First-principles data

## cubic AlPt3
HSE06 hybrid DFT results
ΔEf: -0.84 eV atom⁻¹
measured: AlPt3 (P4/mbm): formation enthalpy -280 kJ/mol (quoted from the de Boer 1988 and Pretorius 1991 compilations)

## Sc2RuCo intermetallic [Fm-3m]
HSE06 hybrid DFT results
ΔEf: -0.49 eV atom⁻¹

## Na2SnGeTe4 [Fmm2]
r2SCAN+D3(BJ) results
remark: doubtful: it includes the strain energy of another functional's geometry
ΔEf: -0.45 eV atom⁻¹

## CrCu3Te3Se [R3m]
DFT (PBEsol) results
K0: 33 GPa